At the PBE level, 10H-ZnS [P63mc] (+1.5% uniaxial strain along [0001]) shows a volume of 20 Å³/atom. Experiment gives unstrained ZnS (10-layer polytype, P63mc) a volume of 19.76 Å³/atom (diffraction).
At the PBEsol level, TiNb₃CN₃ [P4/mmm] ((001)-plane biaxial strain: +1%) shows a volume of 10 Å³/atom.
At the MACE-MPA-0+D3(BJ) (machine-learned potential) level, Y₂CdSe₄ [P3m1] (75% unlike-species pairs, P3m1 ordering) shows a volume of 33 Å³/atom.
At the LDA level, 3R-MoSSe [R3m] (at 1 GPa) shows a volume of 18 Å³/atom.
According to rigid-ion Morse (force field), A-type gadolinium oxide (uniaxially strained by -1% along [112̄0]) has a volume of 15 Å³/atom. In the lab, unstrained Gd2O3 (Ia-3) shows a volume of 15.80 Å³/atom (293 K, diffraction).
According to PET-OMat-S (machine-learned potential), orthorhombic palladium monosilicide (at 1.5 GPa) has a volume of 15 Å³/atom. In experiments on PdSi (Pnma) at ambient pressure, the volume is 14.65 Å³/atom (diffraction).
According to r2SCAN+D3(BJ)-ATM, CaSrTi₂O₆ [Amm2] has a volume of 12 Å³/atom.
At the PET-OMAD-S (machine-learned potential) level, C15 LaNi₂ [Fd3̄m] shows a volume of 16 Å³/atom. When it is measured, the volume is 16.56 Å³/atom (diffraction).
According to WC, Li₂CuBi [Fm3̄m] has a volume of 17 Å³/atom.
According to PBEsol, InGaAl2O6 [R3] (-2.4% biaxial strain in the (0001) plane) has a volume of 9 Å³/atom.
At the r2SCAN+D3(BJ) level, sodium peroxide (NaO) [Immm] ((010)-plane biaxial strain: -2.4%) shows a volume of 12 Å³/atom. Measurements on unstrained NaO (P-62m) find a volume of 12.40 Å³/atom (diffraction).
According to rev-vdW-DF2, Hg₂SSe [P3m1] (uniaxially strained by +1.5% along [0001]) has a volume of 29 Å³/atom.